Calculated properties

SnGe2S3 (space group P3m1) was studied in PBEsol (remark: doubtful: the gap is so narrow that the bands may be inverted), where its effective mass of electrons equals 0.09 m₀.
LaLuAl2O6 (lanthanum lutetium aluminum oxide) (space group I-42m, #121) ((001) plane strained biaxially by +1.5%) was studied in PBE, where its effective mass of electrons equals 0.79 m₀.
PbFCl-type BaFI (+0.8% [100] uniaxial strain) was studied in mBJ, where its effective mass of electrons equals 0.53 m₀.
BaSrHf2O6 (barium strontium hafnium oxide) (space group P4/mmm, #123) was studied in r²SCAN, where its effective mass of electrons equals 0.48 m₀.
Hf2IrAgSn2 (space group R3m) (-1.6% uniaxial strain along [1-100]) was studied in PBE (remark: doubtful), where its effective mass of electrons equals 0.45 m₀.
GaAl2N3 (gallium aluminum nitride) (space group C222, #21) (at a pressure of 2.5 GPa) was studied in LDA, where its effective mass of electrons equals 0.37 m₀.
Within PBEsol, NiTa2O6 (nickel tantalum oxide) (space group P-1, #2) (remark: doubtful) is found to have an effective mass of electrons of 2.95 m₀.
Within r²SCAN, cubic SrTiO3 (space group Pm-3m) is found to have an effective mass of electrons of 0.61 m₀. In experiments on SrTiO3 (Pm-3m), the electron mass is 1.5 mₑ (a cyclotron mass, at a low temperature, by quantum oscillations, on electron-doped single crystals).